## Mo2PtC (P-3m1, no. 164)
PBEsol results
density of states N(E) averaged over approximately EF ± 0.4 eV: 0.698 states/eV per atom

## Ba2RuFeO6 (Fm-3m, no. 225), manganese-for-iron substitution, substituted fraction x = 1/4
HSE06 results
remark: not the ground state; doubtful: the cells may be in different spin or electronic states, so their differences needn't come from the stated change
total spin moment per cell: 18.25 Bohr magnetons

## LaAgF4 (P4/mmm, no. 123), (101)-oriented surface, 13.2 Å thick film
r²SCAN results
electron affinity (EA): 2.93 eV

## ordered In0.5Al0.5As0.5Sb0.5 (P-4m2, no. 115), neutral arsenic monovacancy, supercell of 32 atoms
r²SCAN results
average outward displacement of the defect's nearest neighbors: -0.333 angstrom
max. displacement of host atoms: 0.802 angstrom

## ordered PtSe1.8Te0.2 (P1, no. 1), iron-for-platinum substitution (site 5 of 5), substituted fraction x = 1/10
rVV10 results
energy of substitution: 0.60 eV

## KCO2H (Cmcm), (010) surface, 10.2 Å film
HSE06 results
surface energy σ: 0.25 J/m2

## Mn2Rh3Ge, (010) thin film, slab thickness of about 13 Å, indexed in the ordered cell, Mn atoms nearest the surface replaced with Re
HSE06 results
calculated band gap Eg: 0.00 eV

## GaAl4N5 (I-4), (100) surface, 7.0 Å film
HSE06 results
calculated band gap Eg: 1.62 eV

## BaSr (P-3m1), (10-10) surface, 7.4 Å film
WC results
remark: doubtful: it includes the strain energy of another functional's geometry
surface energy σ: 0.36 J/m2

## ordered Mg0.25Hg0.75S (P-43m, no. 215), gold-for-magnesium substitution, substituted fraction x = 1/4
PBEsol results
energy of substitution: 3.57 eV

## Hf3Ti2C2N3 (R-3m), neutral Hf vacancy (next to 6 N), 40-atom cell
r²SCAN results
density of states N(E) averaged over approximately EF ± 0.4 eV: 0.240 states/eV per atom

## PtGeSb (P21/c, no. 14), (010)-oriented surface, 6.4 Å thick film
HSE06 results
VBM depth below vacuum: 4.57 eV

## Y5Ir4Ni (P4/mmm, no. 123), (101)-oriented surface, 9.8 Å thick film
BEEF-vdW results
density of states N(E) averaged over approximately EF ± 0.2 eV: 0.658 states/eV per atom

## anti-K2NiF4-type Ca4As2O
r²SCAN results
a: 4.547 angstrom
unit-cell parameter c: 15.41 angstrom
theoretical density: 3.401 g cm⁻³
mean nearest-neighbour distance: 2.572 angstrom
mean separation ⟨d⟩ between arsenic and its 9 closest neighbors: 3.155 angstrom
experiment: a = 4.537 Å

## MnFe3Ni (I4mm, no. 107)
PBEsol results
formation enthalpy: 0.10 eV per atom

## Ba2SrCl6 (Immm, no. 71), (100)-oriented surface, 10.1 Å thick film
PBEsol results
electron affinity (EA): 1.40 eV

## ordered Sn0.25Ge0.75Se0.5Te0.5 (Cm, no. 8)
evGW0@r2SCAN results
remark: doubtful: the k-points may have missed a band edge, or a crossing of bands
calculated band gap Eg: 0.34 eV

## Nb5Si3 (Fmmm, no. 69), arsenic-for-silicon substitution (9-fold site), substituted fraction x = 1/12
HSE06 results
density of states N(E) averaged over approximately EF ± 0.4 eV: 0.355 states/eV per atom

## BaPt2In (P63/mmc, no. 194)
MACE-MPA-0 (machine-learned potential) results
average volume per atom: 26.2 Å³ per atom

## ordered BaSe0.25S0.25Te0.5 (Pmm2, no. 25)
TASK results
remark: doubtful
average electron effective mass: 0.42 m_0

## Ba3Ti2O6 (I4/mmm, no. 139)
PBEsol results
wavenumber of the lowest-lying optical phonon at the Brillouin zone centre (negative if imaginary): 68.03 cm-1

## sulvanite-type Cu3VSe4, neutral copper monovacancy, supercell of 32 atoms
PBEsol results
calculated widest DOS gap near the Fermi level EF: 0.783 eV
calculated electronic gap between occupied and empty levels: 0.000 eV

## Mg2Ir3Zn6, (100) thin film, slab thickness of about 9 Å, indexed in the ordered cell, Mg atoms nearest the surface replaced with In
BEEF-vdW results
vacuum work function: 4.41 eV

## Sr4CaZn (P4/mmm, no. 123)
PET-MAD-S 1.6 (machine-learned potential) results
modulus of rigidity (Hill average): 11.11 GPa
VRH Young's modulus: 26.41 GPa
elastic constant C11: 33.02 GPa
elastic constant C12: -0.38 GPa
elastic constant C13: 9.02 GPa
elastic constant C33: 25.69 GPa